* ordered Ta₀.₅Nb₀.₅Mo [No. 10]: PBE calculated density 11.47 g/cm³, mean NN distance 2.768 Å, lattice parameter a 2.834 Å, unit-cell parameter b 4.498 Å, c 5.362 Å, angle between the a and c axes of the conventional cell 99.47 deg
* ordered TaAs₀.₅P₀.₅ [No. 44], +1% uniaxial strain parallel to [010]: r²SCAN+rVV10 N(E) within ~0.2 eV of EF 0.129 states/eV per atom
* rock-salt KF: PBEsol lattice parameter a 5.310 Å, calculated density 2.578 g/cm³, mean NN distance 2.655 Å, shortest bond length from F to its first coordination sphere 2.655 Å, longest F bond length in the first coordination shell 2.655 Å [observed: a = 5.347 Å (298 K), density = 2.48 g/cm³ (carobbiite)]
* ordered In₀.₅Ga₀.₅AlO₃ [No. 146], +1.5% uniaxial strain parallel to [11-20]: PBE calculated smallest valence-to-conduction band gap at the same k-point 2.833 eV
* GeZr₂TiO₈ [No. 12]: PBEsol calculated density 5.272 g/cm³, mean NN distance 1.951 Å, lattice parameter a 9.355 Å, unit-cell parameter b 6.199 Å, c 4.682 Å, angle between the a and c axes of the conventional cell 90.89 deg
* CuBiTe₂ [No. 156]: PW91 (remark: doubtful: it includes the strain energy of another functional's geometry) ΔEf -0.01 eV/atom [observed: CuBiTe2 (phase not stated): formation enthalpy = -61.3 kJ/mol (298 K, EMF)]
* MnGe [No. 198], -0.75% biaxial strain parallel to (001): PBEsol volume per atom 12.7 Å3/atom
* ordered Sn₀.₁₂₅Ge₀.₈₇₅ [No. 146]: SCAN N(E) within ~0.2 eV of EF 0.225 states/eV per atom
* rock-salt NbN: PBEsol (remark: without LO-TO splitting) maximum zone-center phonon frequency (no LO-TO splitting) 406 1/cm
* rock-salt BaTe, +2.4% uniaxial strain parallel to [001]: PBEsol volume per atom 42.7 Å3/atom [observed: unstrained BaTe (Fm-3m): volume = 42.62 Å³/atom (diffraction)]
* Cd₄CuGaO₆ [No. 10], 3 GPa: PET-OMat-S (machine-learned potential) volume per atom 12.5 Å3/atom
* A15 V₃Ga: PBEsol N(E) within ~0.2 eV of EF 1.825 states/eV per atom
* ordered Sn₀.₅Si₄.₅C [No. 143], +2% biaxial strain parallel to (0001): PBE CBM effective mass 0.31 mₑ
* CuGaO₂ [No. 156]: SevenNet-l3i5 (machine-learned potential) ΔEf -1.04 eV/atom
* CuInS₂ [No. 194]: PBE ΔEf -0.40 eV/atom [observed: CuInS2 (I-42d): formation enthalpy = -221.7 kJ/mol]
* ZnCd₅Se₅Te [No. 8]: PBEsol calculated band gap 0.37 eV